DFT results

According to hybrid DFT (HSE06), CuNi<sub>2</sub>Ru (P-6m2, #187) ((11-20) biaxial strain, ε = -0.5%) has a calculated bandgap of 0.00 eV.
At the DFT (LDA) level, BaCsCO<sub>3</sub>F (P-6m2, #187) shows a calculated bandgap of 3.88 eV.
According to DFT-PBEsol, AuCuTlRbI<sub>4</sub> (C2, #5) (uniaxial strain ∥ [100]: +0.5%) has a calculated bandgap of 2.21 eV.
At the HISS level, MgPd2In (Fm-3m) (on the lattice of TiPd2In) shows a calculated bandgap of 0.00 eV.
According to DFT (r2SCAN), ordered Mg<sub>1.5</sub>Zn<sub>0.5</sub>GeO<sub>4</sub> (R-3m, #166) has a calculated bandgap of 3.18 eV.
At the hybrid DFT (HSE06) level, AlZr (Pnma, #62) shows a calculated bandgap of 0.00 eV. As measured, AlZr (Cmcm) has a band gap of 0 eV (metallic, no gap).
According to DFT (LDA), CaSn (Cmcm) has a calculated bandgap of 0.00 eV.
According to DD-r2SCANH, TaNO (C2/m) (-1.6% biaxial strain in the (001) plane) has a calculated bandgap of 3.67 eV. Experimentally, unstrained TaNO (C2/m) has a band gap of 2.03 eV (powder, optical).
According to DFT-PBEsol, ZnMg3S3Se (R3m) (+1.5% biaxial strain in the (11-20) plane) has a calculated bandgap of 1.91 eV.
According to hybrid DFT (HSE06), Sc<sub>2</sub>Se<sub>2</sub>Te (Immm, #71) (in the Y<sub>2</sub>Se<sub>2</sub>Te lattice) has a calculated bandgap of 2.15 eV.
At the hybrid DFT (HSE06) level, ordered Mg<sub>0.25</sub>Hg<sub>0.75</sub>Te<sub>0.25</sub>Se<sub>0.75</sub> (Cm, #8) shows a calculated bandgap of 0.71 eV.
At the MS0 level, MnP-type palladium monosilicide (-3.6% axial strain along [001] at fixed cross-section) shows a calculated bandgap of 0.00 eV. When unstrained PdSi (B31, Pnma) is measured, the band gap is 0 eV (a metal, no gap).